Simulation summary

Formula	Space group	Case	Functional	Remark	Result	measured
CN	Pnnm	-1.5% biaxial strain in the (010) plane	HISS	-	computed smallest direct gap 7.437 eV; strain energy 9.761 meV/atom; mean in-plane stress (negative in compression) -17.88 GPa	-
AuGeAs	R3m, rhombohedral	-	LDA	-	computed smallest direct gap 1.008 eV	-
ScGaN2 (scandium gallium nitride)	Pmn21, orthorhombic	on the lattice of ScInN2	HSEsol	-	computed smallest direct gap 2.916 eV	-
InAl2As3 (indium aluminum arsenide)	Imm2, orthorhombic	at 2 GPa	HSE06	-	computed smallest direct gap 2.110 eV	-
cubic Na3Sb	Fm-3m	-1% uniaxial strain along [001]	revM06	-	computed smallest direct gap 2.679 eV; strain energy 0.159 meV/atom; uniaxial stress σ (positive in tension) -0.129 GPa	unstrained Na3Sb (α, P63/mmc): band gap = 1.1 eV
Cs2WO2S2	C2/c	-	LDA	-	computed smallest direct gap 2.813 eV	-
B4PAsSb2	R3m	-1% uniaxial strain along [11-20]	optB88-vdW	-	computed smallest direct gap 1.449 eV	-
ScGaO3 (scandium gallium oxide)	P63/mmc, hexagonal	-	HSE06	-	computed smallest direct gap 4.803 eV	-
InAlSe3 (indium aluminum selenide)	C2/m, monoclinic	at 1.5 GPa	HSE06+D3(BJ)	-	computed smallest direct gap 1.555 eV	-
Se	P3121, trigonal	-	rev-vdW-DF2	doubtful	computed smallest direct gap 0.514 eV	smallest direct gap = 1.95 eV (at an unstated temperature)
CaMg2PAs	P3m1	-	evGW0@r2SCAN	-	computed smallest direct gap 3.247 eV	-
CuHg2GaSe4	I-4	+1.5% shear strain between [110] and [001]	HSE06	-	computed smallest direct gap 0.444 eV	-
FrRbAg2Te2 (francium rubidium silver telluride)	P-3m1, trigonal	-	PBEsol	-	computed smallest direct gap 0.380 eV	-
CdInAlO4	Imma	-	LDA	-	computed smallest direct gap 1.481 eV	-
RaPbSe2 (radium lead selenide)	R-3m, rhombohedral	-	rSCAN	-	computed smallest direct gap 1.892 eV	-
TiAs2O6F2	P-3	on the lattice of TiP2O6F2	HISS	-	computed smallest direct gap 6.122 eV	-
As2OSeS	P1	-	HSE06+D3(BJ)	-	computed smallest direct gap 1.488 eV	-
CdO (cadmium oxide)	R3m, rhombohedral	+1% uniaxial strain along [0001]	HSE06	-	computed smallest direct gap 1.059 eV; strain energy 0.379 meV/atom; uniaxial stress σ (positive in tension) 0.760 GPa	unstrained CdO (Fm-3m): smallest direct gap = 2.28 eV (100 K, thermoreflectance)
Sc2InAlN4 (scandium indium aluminum nitride)	P4mm, tetragonal	+0.75% biaxial strain in the (001) plane	r²SCAN	-	computed smallest direct gap 0.819 eV	-
Ag2Ga2SeSTe2	C2	+0.5% biaxial strain in the (001) plane	HSE06	-	computed smallest direct gap 1.399 eV; strain energy 0.309 meV/atom; mean in-plane stress (negative in compression) 0.368 GPa	-
LuInV2O8 (lutetium indium vanadium oxide)	I-4, tetragonal	-	r²SCAN	-	computed smallest direct gap 2.441 eV	-
YBaBS4	C2/m, monoclinic	-	SCAN	-	computed smallest direct gap 1.997 eV	-
wurtzite BAs	P63mc	-4.5% uniaxial strain along [0001], other dimensions held	WC	-	computed smallest direct gap 1.728 eV	unstrained BAs (F-43m): smallest direct gap = 4.12 eV (298 K, ellipsometry)
Ba4Ge3O10	I4/mmm	-0.75% uniaxial strain along [110]	HSE06	-	computed smallest direct gap 2.308 eV; strain energy 0.606 meV/atom; uniaxial stress σ (positive in tension) -2.002 GPa	-